We ran DFT-PBEsol on MoWPt10 (C2/m) and found that its longitudinal sound velocity v_l (polycrystalline) is 4.572 km/s, its transverse wave speed c_T in a polycrystalline solid is 2.246 km/s and its Debye temperature derived from elastic moduli is 304.2 K. When B2 RuAl (Pm-3m) (-3.6% uniaxial strain along [001], other dimensions held) is calculated with hybrid DFT (HSE06), the theoretical energy gap is 0.00 eV. As measured, unstrained RuAl (Pm-3m) has a band gap of 0 eV (metallic, no gap). We ran DFT (r2SCAN) on Al2As4BGa (Pmm2, No. 25) and found that its hole conductivity effective mass (directional harmonic mean) is 0.207 mₑ. We ran PET-OMat-S (machine-learned potential) on Ni4AgAl5 (P4/mmm) and found that its bulk modulus K is 140 GPa. When Ca3AlO (Pm-3m) is calculated with DFT (r2SCAN), the theoretical energy gap is 0.00 eV. We ran LDA (VWN) on Al3Fe2 (P-3m1, No. 164) (remark: not the ground state) and found that its theoretical energy gap is 0.00 eV. When Cd2MgS2Te (P3m1, No. 156) is calculated with DFT (LDA), the E_form is -0.78 eV per atom. When Ni2Te (P6_3/mmc, No. 194) is calculated with DFT (r2SCAN), the E_form is 0.09 eV per atom. We ran HSEsol on CrCu5 (Cmmm, No. 65) (remark: not the ground state) and found that its theoretical energy gap is 0.00 eV. We ran MS-PBEl on RhSi6Sr (P4/mmm, No. 123) and found that its density of states within about 0.2 eV of the Fermi energy is 0.163 states/eV per atom. When In2GaP2Sb (P3m1) is calculated with DFT (r2SCAN), the E_form is -0.24 eV per atom. When Ca2LaNbO6 (R3) (-1% biaxial strain in the (0001) plane) is calculated with DFT (r2SCAN) (remark: without LO-TO splitting), the highest phonon wavenumber at q = 0 (without LO–TO splitting) is 730 cm-1. We ran PET-MAD-S 1.6 (machine-learned potential) on Ca4S3Se2Sr2Te (C2, No. 5) and found that its bulk modulus K is 50 GPa. We ran SevenNet-0 (machine-learned potential) on Pb3S2Se3Sn2 (R3m, No. 160) ((11-20) biaxial strain, ε_∥ = -1.5%, ε_⊥ = 0) and found that its strain energy E_s is 4.147 meV atom⁻¹ and its ⟨σ_∥⟩ (tension positive) is -1.719 GPa. We ran hybrid DFT (HSE06) on CaCuGa6 (P4/mmm, No. 123) (remark: doubtful: it includes the strain energy of another functional's geometry) and found that its E_form is -0.28 eV per atom. When Ag2Cu5Al (I4/mmm) (on the lattice of Ag2Zn5Al) is calculated with DFT (r2SCAN), the phonon contribution to the basal-plane electrical resistivity at 300 K is 8.179 μΩ·cm, the phonon-induced electrical resistivity in the c direction at 300 K is 8.532 μΩ·cm, the λ_ep is 0.376 and the average distance an electron travels between collisions at 300 K is 12.51 nm. When GeNi2Y (P6_3/mmc, No. 194) is calculated with DFT (LDA), the density of states within about 0.2 eV of the Fermi energy is 0.654 states/eV per atom. We ran DFT (r2SCAN) on CsNaSn2Cl6 (R3) and found that its static ε_r is 8.2. We ran DFT-PBEsol on NbAuLi (Cmme) (at 9 GPa) and found that its cell volume per atom is 14.6 Å³ per atom. We ran DFT (LDA) on LiNbOsSi (F-43m, No. 216) and found that its cell volume per atom is 13.3 Å³ per atom. When TiMoCN (P4mm) is calculated with SOGGA, the density of states within about 0.2 eV of the Fermi energy is 0.516 states/eV per atom. When HfO8Si2Sn (I-4m2, No. 119) is calculated with SG4, the cell volume per atom is 10.7 Å³ per atom. We ran hybrid DFT (HSE06) on AlLuZn (Imma, No. 74) (remark: doubtful: it includes the strain energy of another functional's geometry) and found that its E_form is -0.43 eV per atom. When CoMnP4 (P2/m, No. 10) is calculated with hybrid DFT (HSE06), the density of states within about 0.2 eV of the Fermi energy is 0.079 states/eV per atom, the spin polarisation of the electronic states near the Fermi level is -40.91 % and the highest spin magnetic moment among all atomic sites is 0.841 μB. We ran DFT (LDA) on CuNiSn4 (P4/mmm, No. 123) and found that its cell volume per atom is 20.2 Å³ per atom. We ran DFT-PBEsol on CNTaV (P6_3mc, No. 186) and found that its C33 is 612.4 GPa, its C44 is 162.5 GPa, its Poisson's ratio from the Hill-averaged bulk and shear moduli is 0.252, its longitudinal sound velocity v_l (polycrystalline) is 7.176 km/s, its transverse wave speed c_T in a polycrystalline solid is 4.132 km/s and its Debye temperature derived from elastic moduli is 636.2 K. We ran DFT (LDA) on Ag2Au (I4/mmm) and found that its density of states within about 0.2 eV of the Fermi energy is 0.271 states/eV per atom and its mean carrier speed at the Fermi energy is 12.13 10⁵ m/s. We ran DFT-PBEsol on ordered In0.6Ga0.4As (Imm2, No. 44) (remark: without LO-TO splitting) and found that its highest phonon wavenumber at q = 0 (without LO–TO splitting) is 249 cm-1. Experiment gives In0.6Ga0.4As (alloy, F-43m) a highest zone-centre phonon of 255 cm⁻¹ (far-infrared reflectivity). We ran PET-MAD-S 1.6 (machine-learned potential) on ClCs2F3Pd (Amm2, No. 38) and found that its E_form is -2.21 eV per atom. We ran AM05 on Co2MnPd3Ti3Zr3 (Cmm2, No. 35) and found that its theoretical energy gap is 0.00 eV. We ran DFT (r2SCAN) on HgMgP4Si2 (I-4, No. 82) (remark: without LO-TO splitting) and found that its highest phonon wavenumber at q = 0 (without LO–TO splitting) is 480 cm-1. We ran hybrid DFT (HSE06) on GeHf (Cmcm, No. 63) and found that its density of states within about 0.2 eV of the Fermi energy is 0.288 states/eV per atom.